Simulation summary

formula & space group & system & experiment & functional & remark & result \\
\hline
Y$_2$In$_2$AlN$_5$ & R-3m, rhombohedral & - & - & GGA-PBEsol & - & bulk modulus 183 GPa \\
zinc-blende BP & F-43m, cubic & - & band gap 2.0 eV (300 K) & HSE03 & - & theoretical bandgap 1.79 eV \\
ordered K$_{0.5}$Cs$_{0.5}$AlSi & P4mm, tetragonal & - & - & GGA-PBEsol & - & ΔE$_f$ -0.10 eV atom⁻¹ \\
Mg3Y2Mn & P4/mmm & - & - & PBEsol+DMFT & - & theoretical bandgap 0.00 eV \\
SnVS$_4$ & P2/m, monoclinic & - & - & vdW-DF-C09 & - & net magnetization 0.11 μB/atom \\
Zn$_3$Al & Pm-3m, cubic & - & - & GGA-PBEsol & - & min. optical phonon freq. at Γ (imag. as negative) 108.5 cm-1; e-ph coupling constant 0.493; average distance an electron travels between collisions at 300 K 14.36 nm \\
ordered In$_{0.8}$Al$_{0.2}$Sb & R3m, rhombohedral & - & - & r2SCAN+SOC & - & ΔE$_f$ -0.24 eV atom⁻¹ \\
MgNbPt2 & P4/mmm & - & - & HSEsol & without LO-TO splitting & top zone-centre optical mode 307 cm-1 \\
Zn5HgO6 & C2/m & - & - & r²SCAN & doubtful: the gap is so narrow that the bands may be inverted & m$_e$* 0.17 m_e \\
ordered Cs$_{0.2}$K$_{0.4}$Rb$_{0.4}$F & C2/m, monoclinic & - & - & rMS-RPBEl & doubtful: it includes the strain energy of another functional's geometry & ΔE$_f$ -2.50 eV atom⁻¹ \\
β-SiC & - & - & volume 10.35 Å³/atom (diffraction) & MEAM (force field) & - & volume 10.4 Å3/atom \\
Sc4As3Se & Pm-3m & - & - & optB86b-vdW & - & DOS within ~0.2 eV of E$_F$ 0.237 states/eV per atom \\
Sc4OSe3 & Cmmm & - & - & HSE & doubtful: the average over energy may be far from the value at the Fermi level itself, and can even change the other way & DOS within ~0.2 eV of E$_F$ 0.248 states/eV per atom \\
HfPdAl$_2$ & P4/mmm, tetragonal & on the lattice of HfPdGa2 & - & rev-vdW-DF2 & without LO-TO splitting & top zone-centre optical mode 322 cm-1 \\
GaBNP & P3m1, trigonal & -4.5% biaxial strain in the (10-10) plane, other dimensions held & - & rev-vdW-DF2 & - & energy difference ΔE with respect to the unstrained lattice 73.36 meV atom⁻¹; mean in-plane stress σ$_∥$ (positive = tensile) -24.00 GPa \\
tetragonal BaO2 & I4/mmm & +1.5% uniaxial strain along [110] & - & r2SCAN+D4 & - & theoretical lowest direct bandgap 2.706 eV \\
Na$_3$F$_2$Cl & P-3m1, trigonal & - & - & WC & - & m$_e$* 0.52 m_e \\
Cs2CaICl3 & Immm & - & - & GGA-PBEsol & - & volume 39.7 Å3/atom \\
HfNb$_2$CN$_2$ & Immm, orthorhombic & - & - & GGA-PBEsol & - & Debye temperature derived from elastic moduli 564.8 K \\
SrRh2B2N & I4/mmm & at 2.5 GPa & - & HSEsol & without LO-TO splitting & top zone-centre optical mode 1222 cm-1 \\
GaAl$_3$As$_3$Bi & R3m, rhombohedral & - & - & r²SCAN & - & ΔE$_f$ -0.39 eV atom⁻¹ \\
Mg$_2$GeO$_4$ & Fddd, orthorhombic & - & Mg2GeO4 (spinel, Fd-3m): optical gap 5.1 eV (film, spectroscopic ellipsometry) & sX-LDA & - & theoretical lowest direct bandgap 4.711 eV \\
Sr2PtTeO6 & C2/m & - & - & GGA-PBEsol & - & Debye temperature derived from elastic moduli 351.5 K \\
low quartz (SiO$_2$) & - & - & highest zone-centre phonon 1157 cm⁻¹ (1.5 K, infrared reflectivity fit) & r²SCAN & without LO-TO splitting & top zone-centre optical mode 1163 cm-1 \\
beta-SbO$_2$ & - & - & volume 12.66 Å³/atom (diffraction) & BEEF-vdW & - & volume 13.4 Å3/atom \\
CuAgHgSnS$_4$ & I-4, tetragonal & - & - & HSE & - & volume 23.1 Å3/atom \\
half-Heusler ZrPtSn & - & -1.5% uniaxial strain along [001] & - & r²SCAN & - & min. optical phonon freq. at Γ (imag. as negative) 166.5 cm-1 \\
BaGa$_2$Te$_4$ & P4/nbm, tetragonal & - & - & GGA-PBEsol & - & isotropic shear modulus μ (Hill approximation) 13.58 GPa; Young's modulus (Voigt–Reuss–Hill average) 34.37 GPa; elastic constant C$_{11}$ 38.70 GPa; elastic constant C$_{12}$ 15.40 GPa; elastic constant C$_{13}$ 14.16 GPa \\
Cu2Sb-type MnAlGe & P4/nmm & +1% biaxial strain in the (110) plane & - & GGA-PBEsol & without LO-TO splitting & top zone-centre optical mode 325 cm-1 \\
Ca$_3$ZnAl$_3$Ge$_2$ & P-62m, hexagonal & - & - & GGA-PBEsol & - & theoretical bandgap 0.00 eV \\
Sn$_3$O$_4$ & P2$_1$/c, monoclinic & +2.4% biaxial strain in the (100) plane & - & r2SCAN+rVV10 & - & energy difference ΔE with respect to the unstrained lattice 9.526 meV atom⁻¹; mean in-plane stress σ$_∥$ (positive = tensile) 3.773 GPa \\
LiCu$_2$BiS$_4$ & I-42m, tetragonal & - & - & HSE & - & ΔE$_f$ -0.43 eV atom⁻¹ \\